Computed values

Task: estimate the LDA result for an atomically thin sheet of boron nitride (BN) (#42) (1 layer).
Answer: mean electron effective mass 0.88 electron masses

Q: What does r²SCAN give for Hf2ZrS4Te2 (C2/m) (remark: doubtful)?
A: The mean electron effective mass is 0.66 electron masses.

Task: estimate the LDA result for BiSbSeTe2 (#6) (remark: doubtful: it includes the strain energy of another functional's geometry).
Answer: formation energy -0.20 eV per atom

Task: estimate the revPBE result for La2Sb (lanthanum antimonide) (#139) (remark: doubtful: it includes the strain energy of another functional's geometry).
Answer: formation energy -0.88 eV per atom
Experiment gives it a formation enthalpy of -293.8 kJ/mol, or -1.015 eV/atom (300 K, direct-reaction isoperibol calorimetry).

Q: What does PW91 give for MgZnO2 (magnesium zinc oxide) (#156)?
A: The formation energy is -2.11 eV per atom.

Task: estimate the r²SCAN result for iron oxychloride (FeOCl) (#13).
Answer: largest spin moment on one atom 3.942 μB

Task: estimate the PBE+D3(BJ) result for an atomically thin sheet of gallium(II) sulfide (GaS) (#187) (4 layers).
Answer: electron affinity 3.91 eV

Q: What does LDA give for the Heusler MnAu2Al (110) surface (6.8 Å film) (remark: doubtful: it includes the strain energy of another functional's geometry)?
A: The surface energy is 1.62 J/m².

Task: estimate the GGA-PBE result for the (11-20) surface of BeMgO2 (P3m1) (4.5 Å film).
Answer: electron affinity 2.19 eV

Q: What does r²SCAN give for the germanium-I (111) surface (16.4 Å film, hydrogen-capped) (remark: doubtful: it includes the strain energy of another functional's geometry)?
A: The surface energy relative to the bulk and H2 molecules is 0.311 J/m².

Task: estimate the LDA result for W2NiCuAl4 intermetallic (#123).
Answer: density of states within about 0.4 eV of the Fermi level 0.750 states/eV per atom

Q: What does r2SCAN+D3(BJ)-ATM give for Mg2SnSiN4 (#4)?
A: The mean electron effective mass is 0.30 electron masses.

Task: estimate the r²SCAN result for a neutral vacancy on the Br sublattice (V_Br) in Na6O2BrCl (#225) (40-atom cell).
Answer: mean outward shift of the defect site's first shell of neighbours 0.006 Å and largest shift of a host atom 0.015 Å

Q: What does GGA-PBE give for Sn replacing Hf (Sn_Hf) in tetragonal hafnium oxide (1 in 8)?
A: The computed widest gap near the Fermi level is 3.895 eV and the computed gap between filled and empty levels is 3.895 eV.
Measurements on undoped HfO2 (phase not stated) find a band gap of 6.07 eV.

Task: estimate the GGA-PBEsol result for a neutral Al-on-P antisite (site 1 of 3) in InGa3Al2P6 (P-4m2) (24-atom cell, from the pure elements).
Answer: formation energy 3.46 eV

Task: estimate the LDA result for the (001) surface of rock-salt TiN (Fm-3m) (18.9 Å film).
Answer: density of states within about 0.2 eV of the Fermi level 0.393 states/eV per atom

Q: What does LDA give for the (001) surface of AlN (Fm-3m) (6.1 Å film) (remark: doubtful: it includes the strain energy of another functional's geometry)?
A: The surface energy is 1.71 J/m².

Task: estimate the PET-OMAD-S+D3(BJ) (machine-learned potential) result for In4AlP3As2 (R3m).
Answer: volume 24.7 Å³ per atom

Q: What does PBE+D3(BJ) give for an atomically thin sheet of NbSnS2Se2 (#10) (2 layers) (remark: doubtful: the cells may differ in a second way, such as a distortion that only some of them made, so their differences needn't come from the stated change)?
A: The density of states within about 0.2 eV of the Fermi level is 0.417 states/eV per atom.

Task: estimate the GGA-PBE result for the (11-20) surface of CaCd2As2 (P-3m1) (8.9 Å film).
Answer: electron affinity 3.86 eV

Q: What does GGA-PBEsol give for In5P3As2 (#8)?
A: The lattice constant a is 7.299 Å, the lattice constant b is 4.215 Å and the lattice constant c is 17.37 Å.

Q: What does PET-MAD-S 1.6+D3(BJ) (machine-learned potential) give for the beta-silicon nitride (0001) surface (#176) (5.8 Å film)?
A: The surface energy is 3.12 J/m².
Measurements on Si3N4 (phase not stated) find a mean surface energy of 1.8 J/m² (clean powder surface).

Task: estimate the GGA-PBE result for LaZnPt4 intermetallic (#65).
Answer: density of states within about 0.4 eV of the Fermi level 0.402 states/eV per atom

Q: What does GGA-PBEsol give for a neutral vacancy on the Zn sublattice (V_Zn) in Cd2ZnSeTe2 (#156) (24-atom cell, from the pure elements)?
A: The formation energy is 2.19 eV.